Computed values

Task: estimate the r²SCAN result for InPO4 (indium(III) phosphate) in Pmn21.
Answer: volume 12 Å³ per atom
In experiments on InPO4 (Cmcm), the volume is 11.75 Å³/atom (diffraction).

Task: estimate the HSE06 result for Be2AlSbTe2 in Pmmm.
Answer: theoretical band gap 0.8 eV